YLaRb2O4 in P2/m, #10 was studied in r²SCAN, where its mean electron mass equals 0.64 m_e. Within LDA, CS2 in Cmce (at 6 GPa) (remark: without LO-TO splitting) is found to have a top optical phonon of 1541 cm-1. Experimentally, CS2 (Cmce) at ambient pressure has a highest zone-centre phonon of 1530 cm⁻¹ (ATR infrared). ordered Cd0.25Hg0.25Zn0.5S in R3m, #160 was studied in LDA, where its energy of formation equals -0.7 eV/atom. Within revTPSS, Ca2AuBi in Fm-3m is found to have a volume of 27 Å³/atom. ordered Ba0.5Sr0.5Si2 in C2221, #20 was studied in GGA-PBEsol, where its bulk modulus equals 60 GPa. Within r2SCAN+D3(BJ)-ATM, ScTaO4 in C2/m (remark: without LO-TO splitting) is found to have a top optical phonon of 879 cm-1. Within SevenNet-l3i5 (machine-learned potential), AuAgBaF6 in C2, #5 ([001], [010] shear strain component = +2.25%) is found to have a lowest optical phonon at the zone centre (negative if imaginary) of 45.46 cm⁻¹. In2SnI4 in C2/m was studied in HSE (remark: doubtful), where its mean electron mass equals 0.48 m_e. Within r²SCAN, AgTiF6 in P-1, #2 (remark: without LO-TO splitting) is found to have a top optical phonon of 629 cm-1. Within GGA-PBEsol, ZrAu in P4/nmm is found to have an energy of formation of -0.6 eV/atom. Within HSE, SnPAsO6 in P312, #149 is found to have a volume of 12 Å³/atom. Nb4Ta3Hf in P4/mmm, #123 was studied in GGA-PBEsol, where its phonon-limited resistivity at 300 K equals 28 μΩ cm. Within r²SCAN, PtTi3 in P63/mmc, #194 is found to have a density of 8.705 g/cm³, a mean distance to the nearest neighbour of 2.710 Å, a lattice constant a of 5.571 Å, a lattice constant c of 4.808 Å and a mean distance from the Pt site to its 12 nearest neighbours of 2.823 Å. InCd2PN4 in Pmn21, #31 was studied in HSE, where its theoretical band gap equals 1.5 eV. MoLaN3 in Ama2, #40 was studied in GGA-PBEsol, where its theoretical band gap equals 0.8 eV. Lu3Y2GaN6 in P-6m2 was studied in r²SCAN, where its hole mass (harmonic mean over directions) equals 0.333 m_e. Within r²SCAN, Li5AgSb2O8 in P-4 is found to have a volume of 12 Å³/atom. Within GGA-PBEsol, CuMo7 in P4/mmm, #123 (keeping the Mo7Ag lattice) is found to have a density of states within about 0.2 eV of the Fermi level of 0.900 states/eV per atom. ZnNiLu2 in Fm-3m, #225 was studied in SOGGA, where its elastic constant C44 equals 47.26 GPa, its Drude plasma energy (mean over directions) equals 4.519 eV, its resistivity times mean free path, ρλ (mean over directions) equals 13.51 10⁻¹⁶ Ω m², its Poisson's ratio (Hill average) equals 0.293, its longitudinal speed of sound in a polycrystal equals 3.736 km/s and its transverse speed of sound in a polycrystal equals 2.020 km/s. Within PBEsol+D3, In2LiAsTe2 in I-4m2, #119 (remark: without LO-TO splitting) is found to have a top optical phonon of 374 cm-1. Within r²SCAN, La2PdPt in Amm2 is found to have a density of states within about 0.2 eV of the Fermi level of 0.744 states/eV per atom, a mean Fermi velocity of 5.139 10⁵ m/s, a Drude plasma energy (mean over directions) of 4.952 eV and a resistivity times mean free path, ρλ (mean over directions) of 11.94 10⁻¹⁶ Ω m². RhTi2 in I4/mmm, #139 was studied in WC+SOC, where its density of states within about 0.2 eV of the Fermi level equals 0.502 states/eV per atom and its mean Fermi velocity equals 3.896 10⁵ m/s. BiCa2Sb2 in Immm, #71 was studied in HSE, where its theoretical band gap equals 0.0 eV. Within r²SCAN, PdSrGe3 in I4mm, #107 is found to have a volume of 21 Å³/atom. CoV2 in I4/mcm, #140 was studied in r2SCAN-L, where its density of states within about 0.2 eV of the Fermi level equals 1.150 states/eV per atom. IrLaGe3 in I4mm, #107 was studied in PET-OMAD-S (machine-learned potential) (remark: without LO-TO splitting), where its top optical phonon equals 251 cm-1. RhLa2CaBa in P4/mmm, #123 was studied in PET-OMAD-S (machine-learned potential), where its elastic constant C44 equals 8.72 GPa, its Poisson's ratio (Hill average) equals 0.314, its longitudinal speed of sound in a polycrystal equals 3.077 km/s, its transverse speed of sound in a polycrystal equals 1.603 km/s and its elastic Debye temperature equals 161.5 K. Within PBE0, ordered Mg0.25Zn0.75O in P3m1, #156 is found to have a theoretical smallest direct gap of 3.620 eV. When Mg0.25Zn0.75O (alloy, P63mc) is measured, the band gap is 3.83 eV (film, optical absorption). Within PET-OMat-S (machine-learned potential), AuNi4Lu in F-43m, #216 (keeping the HfNi4Au lattice) (remark: without LO-TO splitting) is found to have a top optical phonon of 355 cm-1. Within r²SCAN, SbSO in I4/mmm, #139 (uniaxial strain ∥ [110]: -2%) (remark: doubtful: the average over energy may be far from the value at the Fermi level itself, and can even change the other way) is found to have a density of states within about 0.2 eV of the Fermi level of 0.048 states/eV per atom. K3H2F in Immm, #71 was studied in LDA, where its mean electron mass equals 0.65 m_e. Within vdW-DF-cx, AlB6N4P3 in R3m is found to have a density of states within about 0.4 eV of the Fermi level of 0.037 states/eV per atom.